Computed values

Calculations on cuprite (Cu₂O) (+1.5% biaxial strain in the (001) plane) with HSE06 yield a calculated smallest valence-to-conduction band gap at the same k-point of 2.005 eV. Experiment gives unstrained Cu2O (Pn-3m) a band gap of 2.16 eV. With PBEsol, we obtain for GaTlSe₂ [I4/mcm] (remark: without LO-TO splitting) a highest optical phonon frequency at Γ of 267 cm⁻¹. Calculations on B1 MgS (-1% biaxial strain in the (001) plane) with HSE06@PBE yield a calculated smallest valence-to-conduction band gap at the same k-point of 5.045 eV. Calculations on cubic Rb₂Se with LDA yield a calculated smallest valence-to-conduction band gap at the same k-point of 2.164 eV. Calculations on CuIr [P6̄m2] with PBE yield a near-Fermi-level density of states (DOS, window half-width ≈ 0.2 eV) of 1.237 states/eV per atom, an average Fermi velocity of 2.928 10⁵ m/s, a Hill shear modulus of 84.63 GPa, a Hill-averaged Young's modulus of 226.6 GPa, a c11 of 418.4 GPa and a c12 of 200.0 GPa. With PBEsol, we obtain for InNaSe₂ [R3̄m] (+3.6% biaxial strain in the (0001) plane) an isotropic aggregate V_S of 2.049 km/s and a Debye temperature (elastic) of 232.2 K. Calculations on Bi-I with PET-OMAD-S (machine-learned potential) yield a Hill shear modulus of 14.36 GPa, a Hill-averaged Young's modulus of 37.79 GPa, a c11 of 61.83 GPa, a c12 of 24.42 GPa, a c13 of 25.77 GPa and a c33 of 39.58 GPa. As measured, it has a shear modulus of 12 GPa (cast), a Young's modulus of 31.7 GPa (in tension), a C11 of 63.5 GPa (trigonal, single crystal, 293 K, ultrasonic), a C12 of 24.52 GPa (290 K, ultrasonic pulse echo overlap), a C13 of 24.5 GPa (301 K) and a C33 of 38.2 GPa (single crystal, 298 K, adiabatic). Calculations on LiBSiO₄ [I4̄] with PBEsol yield a lattice parameter along the a axis of 4.407 angstrom, a unit-cell edge length c of 6.837 angstrom, a crystallographic density D_x of 2.747 g cm⁻³, a mean nearest-neighbour (NN) spacing of 1.575 angstrom, a smallest first-neighbour distance of lithium of 2.016 angstrom and a d_max from Li to its first coordination shell of 2.016 angstrom. When LiBSiO4 (I-4) is measured, a = 4.379, c = 6.778 Å (single crystal, single-crystal diffraction). Calculations on Li2MgZnAs2 [P-4m2] with PET-OMAD-S (machine-learned potential) yield an isotropic aggregate V_S of 3.105 km/s and a Debye temperature (elastic) of 388.8 K. With LDA, we obtain for AlB2-type LuB2 [P6/mmm] (remark: without LO-TO splitting) a highest optical phonon frequency at Γ of 722 cm⁻¹. Calculations on ordered Mo₀.₅W₀.₅C [Pmm2] (1 + 1 superlattice) with PBEsol yield a crystallographic density D_x of 12.34 g cm⁻³, a mean nearest-neighbour (NN) spacing of 2.183 angstrom, a lattice parameter along the a axis of 2.818 angstrom, a b of 2.896 angstrom, a unit-cell edge length c of 5.013 angstrom and an average distance from W to its 6 nearest neighbors of 2.183 angstrom. With PBEsol, we obtain for D022 Al₃Ti a lattice parameter along the a axis of 3.815 angstrom, a unit-cell edge length c of 8.556 angstrom, a crystallographic density D_x of 3.436 g cm⁻³ and a mean nearest-neighbour (NN) spacing of 2.698 angstrom. When Al3Ti (I4/mmm) is measured, a = 3.846, c = 8.594 Å (D0_22) and the density is 3.4 g/cm³. Calculations on NbP [I4₁md] with PBE yield a volume per atom of 16.0 Å3/atom. Calculations on zinc-blende GaAs [F4̄3m] (+4.5% biaxial strain in the (001) plane, other dimensions held) with PBEsol yield a mean nearest-neighbour (NN) spacing of 2.527 angstrom, a smallest first-neighbour distance of arsenic of 2.527 angstrom and a d_max from As to its first coordination shell of 2.527 angstrom. With PBEsol, we obtain for zinc-blende BP an electron effective mass m* of 0.31 m₀. Experiment gives it an electron mass of 0.67 m_e (zincblende, 300 K). Calculations on B2 PdMg (-1% biaxial strain in the (001) plane) with RPBE yield a volume per atom of 16.8 Å3/atom. As measured, unstrained PdMg (Pm-3m) has a volume of 15.19 Å³/atom (diffraction).